tetragonal CuBiO<sub>2</sub> (P4mm, tetragonal), P = 8 GPa
functional: GGA-PBE
average volume per atom: 13.6 Å3/atom

orthorhombic Na<sub>4</sub>Pd<sub>3</sub>AuPb<sub>4</sub> (C222, orthorhombic)
functional: SevenNet-0 (machine-learned potential)
average volume per atom: 23.7 Å3/atom

HfNbTi2Si4 (Pmmm), -2% biaxial strain in the (001) plane
functional: GGA-PBEsol
average volume per atom: 14.9 Å3/atom

trigonal Cd<sub>3</sub>SSe<sub>2</sub> (P-3m1, trigonal), P = 3 GPa
functional: MACE-MPA-0 (machine-learned potential)
average volume per atom: 21.8 Å3/atom

In2Ga2AlSb5 (Imm2)
functional: PBE+D3(BJ)
average volume per atom: 31.7 Å3/atom

monoclinic Ga<sub>7</sub>N<sub>2</sub>P<sub>3</sub>As<sub>2</sub> (Cm, monoclinic)
functional: SevenNet-0 (machine-learned potential)
average volume per atom: 18.9 Å3/atom

orthorhombic Li<sub>2</sub>MnF<sub>4</sub> (Cmmm, orthorhombic), (001) in-plane biaxial strain of +1%
functional: MACE-MPA-0 (machine-learned potential)
average volume per atom: 12.4 Å3/atom

monoclinic TaPtS<sub>4</sub> (P2/m, monoclinic)
functional: optB88-vdW
average volume per atom: 20.3 Å3/atom

monoclinic HfTiNb<sub>2</sub>N<sub>4</sub> (P2/m, monoclinic)
functional: PET-OMat-S (machine-learned potential)
average volume per atom: 10.9 Å3/atom

rhombohedral Pb<sub>2</sub>SeTe (R3m, rhombohedral)
functional: SevenNet-l3i5 (machine-learned potential)
average volume per atom: 43.0 Å3/atom

trigonal TaWCrN<sub>3</sub> (P3m1, trigonal)
functional: MACE-MPA-0 (machine-learned potential)
average volume per atom: 9.9 Å3/atom

cubic Mg<sub>3</sub>ZnO<sub>4</sub> (Pm-3m, cubic)
functional: rigid-ion Morse (force field)
average volume per atom: 9.4 Å3/atom

Zr2Fe (I4/mcm)
functional: r²SCAN
average volume per atom: 18.6 Å3/atom
experiment: volume = 19.01 Å³/atom (diffraction)

rocksalt ScN (Fm-3m, cubic)
functional: vdW-DF-cx
average volume per atom: 11.3 Å3/atom
experiment: volume = 11.46 Å³/atom (diffraction)

ZnNi3O4 (R-3m)
functional: rigid-ion Morse (force field)
average volume per atom: 9.2 Å3/atom

NaLaSn2O6 (I-42m)
functional: GGA-PBEsol
average volume per atom: 12.9 Å3/atom

monoclinic Al<sub>2</sub>Ga<sub>2</sub>P<sub>2</sub>AsSb (Cm, monoclinic)
functional: GFN1-xTB (tight binding)
average volume per atom: 23.1 Å3/atom

hexagonal HfTaNi<sub>6</sub> (P-6m2, hexagonal)
functional: GGA-PBEsol
average volume per atom: 12.1 Å3/atom

rhombohedral MnHfO<sub>3</sub> (R3c, rhombohedral)
functional: GGA-PBE
average volume per atom: 12.1 Å3/atom

tetragonal Mn<sub>3</sub>GaN (P4/mmm, tetragonal)
functional: GGA-PBEsol
remark: not the ground state
average volume per atom: 10.5 Å3/atom
experiment: Mn3GaN (Pm-3m): volume = 11.85 Å³/atom (diffraction)

rhombohedral CsLiClI (R3m, rhombohedral)
functional: LDA
average volume per atom: 30.6 Å3/atom

trigonal In<sub>2</sub>GaNAs<sub>2</sub> (P3m1, trigonal)
functional: r²SCAN
average volume per atom: 22.2 Å3/atom

cubic CsPbBr3 (Pm-3m)
functional: SevenNet-l3i5 (machine-learned potential)
average volume per atom: 43.5 Å3/atom
experiment: volume = 40.45 Å³/atom (diffraction)

tetragonal SrSnO<sub>3</sub> (I4/mcm, tetragonal), P = 2.5 GPa
functional: r²SCAN
average volume per atom: 13.1 Å3/atom
experiment: SrSnO3 (Pnma) at ambient pressure: volume = 13.13 Å³/atom (diffraction)

trigonal Mo<sub>2</sub>SSe<sub>3</sub> (P3m1, trigonal)
functional: PBE+D3(BJ)
average volume per atom: 19.1 Å3/atom

rhombohedral MnFeC<sub>2</sub>O<sub>6</sub> (R-3, rhombohedral), (0001) in-plane biaxial strain of -1.5%
functional: PET-OMat-S (machine-learned potential)
average volume per atom: 10.3 Å3/atom

monoclinic Li<sub>5</sub>HfP<sub>3</sub> (C2/c, monoclinic), (001) in-plane biaxial strain of -2.4%
functional: GGA-PBEsol
average volume per atom: 16.7 Å3/atom

monoclinic HfTiZr<sub>2</sub>S<sub>8</sub> (C2/m, monoclinic)
functional: PET-MAD-S 1.6 (machine-learned potential)
average volume per atom: 22.7 Å3/atom

AuBiF4 (Cmmm)
functional: PET-MAD-S 1.6+D3(BJ) (machine-learned potential)
average volume per atom: 18.8 Å3/atom

rhombohedral Ta<sub>2</sub>CAl (R-3m, rhombohedral)
functional: r²SCAN
average volume per atom: 14.6 Å3/atom

Mn3IrN (P-4m2), -1.6% uniaxial strain along [100]
functional: SevenNet-l3i5 (machine-learned potential)
remark: doubtful
average volume per atom: 11.8 Å3/atom
experiment: unstrained Mn3IrN (Pm-3m): volume = 11.98 Å³/atom (diffraction)

elpasolite (K<sub>2</sub>NaAlF<sub>6</sub>), (110) in-plane biaxial strain of +2%
functional: revPBE+D3(BJ)
average volume per atom: 14.2 Å3/atom
experiment: unstrained K2NaAlF6 (Fm-3m): volume = 13.36 Å³/atom (diffraction)